Relaxed structures from a DFT study of Co on Hf's site in HfO2 (P21/c)

They can include metastable forms and reference structures, such as a clean host or a free molecule. Learned potentials proposed many of the starting structures, and made any amorphous part.

A periodic cell (CoHf23O48, charge +1, net moment 4 μB), relaxed in DD-RSH-CAM with forces of up to 0.17 eV/Å left:
72
Lattice="5.9776 -5.1817 -5.2301 5.9776 5.1817 -5.2301 3.3847 0 10.4407" pbc="T T T"
O 8.485 0.909 -7.058
Hf 10.16 -0.222 -6.755
Hf 7.292 2.41 -6.307
O 8.988 -1.727 -5.96
O 10.826 1.291 -5.374
O 6.236 -1.254 -5.114
O 11.318 -1.241 -5.111
O 6.207 3.995 -5.061
O 8.037 1.717 -4.429
O 7.988 -3.602 -4.299
Hf 9.725 2.799 -4.154
Hf 9.831 -2.335 -4.126
Hf 6.858 0.215 -3.713
Hf 12.006 0.218 -3.715
O 8.546 -0.945 -3.398
O 5.456 -3.92 -2.777
O 10.42 1.317 -2.756
O 5.314 1.326 -2.73
O 5.756 -1.333 -2.516
O 10.894 -1.332 -2.516
O 5.77 3.824 -2.474
O 12.754 0.919 -1.887
O 2.495 0.901 -1.793
O 7.631 0.89 -1.838
O 7.685 -4.302 -1.749
Hf 4.187 -0.198 -1.547
Hf 9.326 -0.21 -1.54
Hf 14.467 -0.173 -1.522
Hf 6.357 -2.722 -1.09
Hf 6.452 2.364 -1.095
O 3.033 -1.701 -0.774
O 8.12 -1.709 -0.821
O 8.137 3.534 -0.795
O 4.863 1.274 -0.114
O 10 1.264 -0.134
O 5.343 -1.253 0.097
O 10.441 -1.258 0.093
O 7.214 -3.537 0.674
O 7.196 1.71 0.766
O 12.333 1.673 0.755
Hf 8.892 -2.381 1.034
Hf 8.892 2.821 1.09
Hf 6.027 0.223 1.503
Hf 11.114 0.228 1.514
Co 0.876 -0.048 1.718
O 7.701 -0.909 1.807
O 2.552 -0.844 1.845
O 7.71 4.286 1.835
O 12.797 -0.905 1.855
O 9.585 -3.838 2.416
O 4.443 1.325 2.484
O 9.557 1.346 2.479
O 4.915 -1.351 2.701
O 10.006 -1.321 2.703
O 10.028 3.868 2.73
O 6.761 0.9 3.367
Hf 3.481 -0.262 3.718
Hf 8.453 -0.2 3.691
Hf 10.626 -2.779 4.05
Hf 5.604 -2.826 4.134
Hf 5.608 2.393 4.142
O 7.261 -1.662 4.447
O 7.288 3.517 4.45
O 9.062 -3.779 4.939
O 4.056 1.244 5.077
O 9.126 1.274 5.092
O 4.499 -1.273 5.337
O 6.347 1.711 6
Hf 8.075 -2.426 6.272
Hf 8.045 2.835 6.307
Hf 5.174 0.211 6.734
O 6.852 -0.9 7.049

A periodic cell (CoHf23O48, charge +1, net moment 6 μB), relaxed in DD-RSH-CAM with forces of up to 0.12 eV/Å left:
72
Lattice="5.9776 -5.1817 -5.2301 5.9776 5.1817 -5.2301 3.3847 0 10.4407" pbc="T T T"
O 8.485 0.912 -7.063
Hf 10.159 -0.221 -6.758
Hf 7.293 2.404 -6.31
O 8.99 -1.724 -5.96
O 10.826 1.285 -5.371
O 6.232 -1.251 -5.114
O 11.325 -1.238 -5.112
O 6.201 3.995 -5.058
O 8.043 1.707 -4.435
O 7.997 -3.594 -4.333
Hf 9.839 -2.329 -4.13
Hf 9.725 2.799 -4.15
Hf 6.861 0.213 -3.713
Hf 12.008 0.226 -3.71
O 8.547 -0.95 -3.398
O 5.448 -3.927 -2.763
O 10.418 1.319 -2.754
O 5.316 1.325 -2.733
O 5.756 -1.334 -2.511
O 10.897 -1.328 -2.514
O 5.764 3.822 -2.471
O 12.754 0.914 -1.876
O 7.71 -4.268 -1.801
O 2.494 0.9 -1.797
O 7.636 0.893 -1.843
Hf 4.187 -0.199 -1.548
Hf 9.328 -0.212 -1.541
Hf 14.47 -0.178 -1.512
Hf 6.35 -2.724 -1.081
Hf 6.451 2.366 -1.101
O 3.031 -1.7 -0.773
O 8.124 -1.726 -0.831
O 8.13 3.555 -0.796
O 4.865 1.275 -0.115
O 9.998 1.263 -0.137
O 5.34 -1.253 0.102
O 10.435 -1.26 0.095
O 7.199 -3.516 0.699
O 7.198 1.711 0.759
O 12.333 1.668 0.757
Hf 8.885 -2.385 1.04
Hf 8.89 2.825 1.091
Hf 6.026 0.227 1.503
Hf 11.109 0.224 1.512
Co 0.893 -0.046 1.729
O 2.559 -0.858 1.85
O 7.698 -0.907 1.807
O 7.711 4.289 1.839
O 12.792 -0.911 1.853
O 9.585 -3.843 2.418
O 4.438 1.326 2.481
O 9.555 1.344 2.476
O 4.921 -1.352 2.704
O 10.001 -1.323 2.705
O 10.026 3.864 2.73
O 6.758 0.905 3.364
Hf 3.491 -0.265 3.718
Hf 8.448 -0.202 3.692
Hf 5.608 -2.829 4.14
Hf 10.631 -2.78 4.051
Hf 5.604 2.394 4.142
O 7.256 -1.658 4.454
O 7.285 3.515 4.452
O 9.063 -3.775 4.945
O 4.053 1.242 5.075
O 9.126 1.275 5.092
O 4.495 -1.275 5.338
O 6.343 1.707 5.997
Hf 8.077 -2.43 6.278
Hf 8.043 2.834 6.304
Hf 5.175 0.209 6.734
O 6.849 -0.905 7.052
